1. ZnCs₄P₂ (space group No. 166): r²SCAN+rVV10 net magnetic moment 0.00 μB per atom
2. sodium fluoroborate (space group No. 121): HSE06 hybrid DFT computed band gap 10.39 eV
3. rock-salt InSe (space group Fm-3m): DFT (PBEsol) resistivity at 300 K 36.2 μΩ cm
4. CdPd₂Ca₂ (space group No. 71): DFT (PBE) net magnetic moment 0.00 μB per atom
5. Cu₂KCsO₂ (space group No. 38): DD-r²SCANH with spin-orbit coupling excess of the least direct gap over the band gap by DD-r2SCANH 0.06 eV
6. InMg₃ (space group No. 139): DFT (PBEsol) volume 22.2 Å³ per atom
7. ReK₂P₂ (space group No. 72): r²SCAN+rVV10 (remark: the magnetic order is undecided) largest atomic moment 0.17 μB, magnetisation 0.03 T, size of the spin polarisation at Fermi level 73 %, lead of parallel spins over the best other order 10 meV per magnetic atom
8. TiSiAs (space group No. 129): DFT (PBEsol) phonon-limited resistivity at 300 K along the best direction 14.47 μΩ cm, ratio of the highest to the lowest resistivity by direction 4.38, phonon-limited resistivity at 77 K by Ziman's formula 2.15 μΩ cm, rise of the phonon-limited resistivity with temperature at 300 K 0.39 % per K, Drude lifetime of the electrons at 300 K 11.9 fs, plasma energy in PBEsol 4.59 eV
9. thorium oxyselenide (space group No. 129), temperature: 300: self-consistent phonons (a learned potential corrected by PBEsol, on DFT's structure as the potential relaxed it when warm) lowest static frequency in the superlattice at 300 K by SCPH in a potential corrected to PBEsol 46 cm⁻¹, static frequency of the softest mode that doubles the cell at 300 K by SCPH in a potential corrected to PBEsol 46 cm⁻¹, static frequency of the lowest optical mode at Γ at 300 K by SCPH in a potential corrected to PBEsol 89 cm⁻¹, anharmonicity σ at 300 K by SCPH in a potential corrected to PBEsol 0.20, volume at 300 K by SCPH in a potential corrected to PBEsol 18.78 Å³ per atom, vibrational free energy at 300 K by SCPH in a potential corrected to PBEsol -8.2 meV per atom [measured: volume 19.10 Å³/atom (diffraction)]
10. AgCdVO4 (space group Cmcm): r2SCAN meta-GGA net magnetic moment 0.00 μB per atom
11. CuCs₂GeBr₂Cl₄ (space group No. 139): r²SCAN+rVV10 net magnetic moment 0.00 μB per atom
12. CuLaGe₂ (space group No. 63), (111) surface: r2SCAN meta-GGA work function 3.46 eV
13. K2ReH9 (space group P-62m): r2SCAN meta-GGA (remark: without LO-TO splitting) highest zone-center phonon frequency 2077 cm⁻¹ [measured: highest zone-centre phonon 1994 cm⁻¹ (powder, Raman spectroscopy)]
14. MoPbBa₂O₆ (space group No. 146): HSE06 hybrid DFT computed band gap 2.31 eV
15. ScZnAgS₃ (space group No. 160): a switching path (energies and Berry phases in PBEsol) ideal switching field 115.2 MV/cm
16. Pd₂SrH₂ (space group No. 119): DFT (PBEsol) net magnetic moment 0.00 μB per atom
17. tungsten dibromide dioxide (space group No. 9): HSE06+D3 computed band gap 2.32 eV
18. PdSrP (space group No. 187): PBEsol with the coupling to phonons Sommerfeld coefficient γ 4.29 mJ/(mol K²)
19. Ga₄YbLi (space group No. 187): PBEsol, Reuss's bound at 300 K Reuss bulk modulus at 300 K by PBEsol 55 GPa
20. MgB₂S₄ (space group No. 82): HSE06 hybrid DFT computed least direct gap 3.81 eV
21. NbSr₂N₃ (space group No. 15): r²SCAN+rVV10 density 4.91 g/cm³, energy above competing phases -189 meV/atom, cohesive energy 5.52 eV/atom
22. cuprous sulfide (space group No. 90): r²SCAN+D4 volume 16.3 Å³ per atom [measured: Cu2S (P43212): volume 15.02 Å³/atom (diffraction)]
23. Al₂Mg (space group No. 71): linear response in PBEsol electron-phonon coupling λ 0.49
24. Cu₂Ba (space group No. 63): r2SCAN meta-GGA formation energy 0.07 eV per atom
25. La2O2Te (space group I4/mmm): HSE06 hybrid DFT computed least direct gap 3.06 eV
26. Bi₂ZrLa₃Sb₃ (space group No. 193), wavelength: 633, thickness: 10: r²SCAN+rVV10 yellowness b* 0.00, chroma C* 2, share of sunlight that a flat surface absorbs 49 %, transmittance of daylight through a film 10 nm thick 24 %, width of the hyperbolic range of photon energy 0.00 eV, contrast of the reflectance between polarisations at 633 nm 4 points
27. dihafnium silicide (space group No. 140): PET-OMAD, quasi-harmonic to first order (on a structure that the potential relaxed and DFT didn't) mean linear thermal expansion at 300 K by a learned potential 10.1 10⁻⁶/K, mean Grüneisen parameter at 300 K by a learned potential 1.77, thermal expansion along a at 300 K by a learned potential 6.0 10⁻⁶/K, thermal expansion along b at 300 K by a learned potential 6.0 10⁻⁶/K, thermal expansion along c at 300 K by a learned potential 18.2 10⁻⁶/K
28. HgAsO₃ (space group No. 162): HSE06 hybrid DFT net magnetic moment 0.00 μB per atom
29. SnKAs (space group No. 186): r2SCAN meta-GGA density 4.06 g/cm³
30. thorium diselenide (space group No. 62): r²SCAN+rVV10 lowest optical vibration at Γ 41 cm⁻¹, highest vibration at Γ, with the longitudinal shift 231 cm⁻¹, mean frequency of the polar vibrations 99 cm⁻¹
31. BiPd₄As₃ (space group No. 44): PBEsol with the coupling to phonons Sommerfeld coefficient γ 10.41 mJ/(mol K²)
32. InTlK₂Te₄ (space group No. 121): r²SCAN with spin-orbit coupling valley splitting of the valence edge in r2SCAN 0.000 meV